Computed values

Q: What does MACE-MPA-0 (machine-learned potential) give for MgCdZn2S4 (Cm, #8)?
A: The bulk modulus is 61 GPa.

Q: What does HSE06@PBE give for LiAgNb2O6 (R3, #146) (+3.6% biaxial (0001) strain at constant perpendicular cell length)?
A: The computed band gap is 4.5 eV.

Q: What does PBEsol give for InGaP2 (P3m1)?
A: The lattice constant a is 3.987 Å, the lattice constant c is 6.594 Å, the density is 4.509 g/cm³ and the mean distance to the nearest neighbour is 2.406 Å.

Task: estimate the PET-OMAD-S (machine-learned potential) result for ZrMoC2 (P4/mmm, #123) (+2.25% strain along the [001] axis, no transverse cell relaxation).
Answer: energy relative to the unstrained cell 9.665 meV/atom and uniaxial stress, positive in tension 11.52 GPa

Task: estimate the PBEsol result for Ta3Hf2C5 (I4/mmm, #139).
Answer: computed band gap 0.0 eV

Q: What does PBEsol give for Ba4HfZrTi2O12 (I4/mmm, #139) (-0.5% (001) biaxial strain)?
A: The lattice constant a is 8.095 Å, the lattice constant c is 8.227 Å, the density is 6.818 g/cm³, the mean distance to the nearest neighbour is 2.170 Å, the shortest distance from Zr to its first shell of neighbours is 2.067 Å and the longest distance from Zr to its first shell of neighbours is 2.089 Å.

Q: What does PBEsol give for SnSi7 (P3m1) (remark: without LO-TO splitting)?
A: The top optical phonon is 483 cm-1.

Task: estimate the PBE result for HfGeSi2O8 (I-4m2, #119).
Answer: computed smallest direct gap 1.313 eV

Task: estimate the RPBE result for SnGe (R3m).
Answer: density of states within about 0.2 eV of the Fermi level 0.155 states/eV per atom

Q: What does PBE give for ScMoGa2 (Pmm2) (+2% biaxial strain in the (001) plane, other dimensions held)?
A: The computed band gap is 0.0 eV.

Task: estimate the PBEsol result for KTlCl2 (P-3m1, #164) (remark: without LO-TO splitting).
Answer: top optical phonon 158 cm-1

Q: What does PET-OMat-S (machine-learned potential) give for GaIn2BN4 (Pm, #6)?
A: The volume is 12 Å³/atom.

Q: What does r2SCAN give for Pt8In2Se (P4/mmm, #123)?
A: The computed band gap is 0.0 eV.

Experimentally, NbS2 (P63/mmc) has a band gap of 0 eV (a metal, no gap).
Task: estimate the PBE result for NbS2 (I41/amd, #141).
Answer: computed band gap 0.0 eV

Q: What does PBE give for AlP (P63/mmc, #194)?
A: The density of states within about 0.2 eV of the Fermi level is 0.139 states/eV per atom and the energy relative to the zinc blende structure is 280.4 meV/atom.

Q: What does r2SCAN give for CSi2 (P3m1, #156)?
A: The density of states within about 0.2 eV of the Fermi level is 0.180 states/eV per atom.